{"compound": "K2NaGaP2", "space_group": "Ibam", "method": "HSE06", "energy of formation [eV per atom]": -0.53}
{"compound": "stannite Cu2GeHgTe4", "method": "r2SCAN", "volume [Å³ per atom]": 28.6}
{"compound": "orthorhombic GeMn3", "space_group": "Cmcm, No. 63", "method": "r2SCAN", "density [g/cm³]": 6.58, "energy above competing phases [meV/atom]": 38, "cohesive energy [eV/atom]": 3.51, "states at Fermi level [per eV per atom]": 0.47}
{"compound": "orthorhombic BeS2Y4", "space_group": "Cmcm, No. 63", "method": "r2SCAN", "elongation of the equilibrium shape": 1, "flatness of the equilibrium shape": 1.15, "share of the equilibrium shape on its main form of face [%]": 42, "mean surface energy of the equilibrium shape [J/m²]": 0.974, "formation energy of a 5 nm particle [eV per atom]": -1.100, "sphericity of the equilibrium shape": 0.91}
{"compound": "Ta5Mo11", "space_group": "Pm", "method": "r2SCAN", "calculated band gap [eV]": 0.00}
{"compound": "tetragonal GeLi2PbS4", "space_group": "I-42m, No. 121", "method": "HSE06", "calculated band gap [eV]": 3.06, "experiment": "band gap = 2.41 eV"}
{"compound": "orthorhombic SeSi", "space_group": "Cmc2_1, No. 36", "method": "TASK", "calculated excess of the least direct gap over the band gap in TASK [eV]": 0.06}
{"compound": "triclinic C4F12P2", "space_group": "P-1, No. 2", "system": "(021) facet", "method": "r²SCAN+rVV10", "surface energy [J/m²]": 0.10}
{"compound": "1T-SSeTi", "method": "r²SCAN+rVV10", "bulk modulus [GPa]": 39}
{"compound": "AgBiW2O8", "space_group": "C2/m", "system": "(110) surface", "method": "HSE06, as a correction to r²SCAN", "remark": "about 1.0 eV less on a face of like energy", "electron affinity by HSE06 [eV]": 3.41, "ionisation energy by HSE06 [eV]": 7.38}
{"compound": "orthorhombic Ge2N3Na", "space_group": "Cmc2_1, No. 36", "method": "r2SCAN", "density [g/cm³]": 4.78, "energy above competing phases [meV/atom]": -124, "cohesive energy [eV/atom]": 4.21}
{"compound": "cubic ordered In0.25Al0.75As", "space_group": "P-43m, No. 215", "system": "Fe incorporated on the Al sublattice", "method": "r²SCAN, against HSE06's band edges", "defect's acceptor level, above the valence-band top [eV]": 1.02, "defect's deepest level, from the nearer band edge [eV]": 1.02, "peak of the defect's emission [eV]": 1.01, "defect's classical barrier to capture [eV]": 1.81}
{"compound": "trigonal ordered Ge0.75Si0.25O2", "space_group": "P3_221, No. 154", "method": "HSE06", "volume [Å³ per atom]": 13.8}
{"compound": "tetragonal CuNa3O2", "space_group": "P4_2/mnm, No. 136", "method": "r2SCAN", "calculated band gap [eV]": 1.76}
{"compound": "orthorhombic NbPdSi", "space_group": "Pnma, No. 62", "method": "LDA", "net moment [μB per atom]": 0.00}
{"compound": "rhombohedral CHf8N15Zr8", "space_group": "R3m, No. 160", "system": "no spin", "method": "r2SCAN", "volume [Å³ per atom]": 11.9}
{"compound": "Chevrel phase LiMo6Se8", "space_group": "R-3, No. 148", "method": "r2SCAN", "energy of formation [eV per atom]": -0.69}
{"compound": "rhombohedral Ag6F12Hf", "space_group": "R-3, No. 148", "method": "r²SCAN+rVV10", "remark": "the magnetic order is undecided", "largest atomic moment [μB]": 0.22, "magnetisation [T]": 0.08, "size of the spin polarisation at Fermi level [%]": 100, "lead of parallel spins over the best other order [meV per magnetic atom]": 5}
{"compound": "trigonal AlCo3Mn2", "space_group": "P-3m1, No. 164", "system": "(11-20) facet", "method": "r2SCAN", "surface energy [J/m²]": 2.35}
{"compound": "ThCr2Si2-type As2BaNi2", "method": "r2SCAN", "volume [Å³ per atom]": 20.1}
{"compound": "orthorhombic O48Pb15ZnZr16", "space_group": "Imm2, No. 44", "method": "HSE06", "remark": "with spin-orbit coupling", "energy above competing phases [meV/atom]": 75}
{"compound": "InGa2N3", "space_group": "Cmc21", "method": "HSE06 with spin-orbit coupling where it matters, over all directions", "mean electron mass [electron masses]": 0.17}
{"compound": "YZrZn17", "space_group": "R3m", "method": "r2SCAN", "calculated band gap [eV]": 0.00}
{"compound": "monoclinic ordered NiGe0.5Si0.5", "space_group": "P2_1/m, No. 11", "method": "r2SCAN", "shear modulus [GPa]": 80, "Young's modulus [GPa]": 206}
{"compound": "trigonal Ca2MgO3", "space_group": "P-3m1, No. 164", "system": "Cu incorporated on the Mg sublattice", "method": "the study of a defect (r²SCAN, against HSE06's band edges)", "defect's formation energy in mid-gap, under the growth that favours it [eV]": 0.53, "defect's formation energy in mid-gap on its cheapest site, under the growth that favours it [eV]": 0.53}
{"compound": "monoclinic HfO20Sn9", "space_group": "C2/m, No. 12", "method": "r2SCAN", "shear modulus [GPa]": 99, "Young's modulus [GPa]": 256}
{"compound": "hexagonal N3PbY4", "space_group": "P6_3/mmc, No. 194", "method": "r2SCAN", "volume [Å³ per atom]": 17.9}
{"compound": "orthorhombic Cl2Pb2Te", "space_group": "Pnma, No. 62", "method": "HSE06", "calculated least direct gap [eV]": 2.22}
{"compound": "rhombohedral Ga3Li2O8Sb", "space_group": "R-3m, No. 166", "method": "r2SCAN", "bulk modulus [GPa]": 137}
{"compound": "tetragonal BeIn2Se4", "space_group": "I-4, No. 82", "method": "r²SCAN+rVV10", "calculated least direct gap [eV]": 1.72}
{"compound": "monoclinic As3GeSi2", "space_group": "C2/m, No. 12", "method": "r2SCAN", "volume [Å³ per atom]": 24.5}
{"compound": "monoclinic Mo8O32TiZr3", "space_group": "C2, No. 5", "method": "r²SCANh", "calculated band gap with spin-orbit coupling [eV]": 3.91, "density [g/cm³]": 4.76, "energy above competing phases [meV/atom]": 23}